| Formula | Symmetry | Case | Functional | Remark | Result | measured |
|---|---|---|---|---|---|---|
| chromium (Cr) | Fm-3m | - | PBEsol | - | V/N 11.4 Å³/atom | volume 12.46 Å³/atom (diffraction) |
| ScAsO4 | I-4 | on the lattice of ScPO4 | r2SCAN | doubtful | hole effective mass mh* harmonically averaged over directions 3.605 m_0 | - |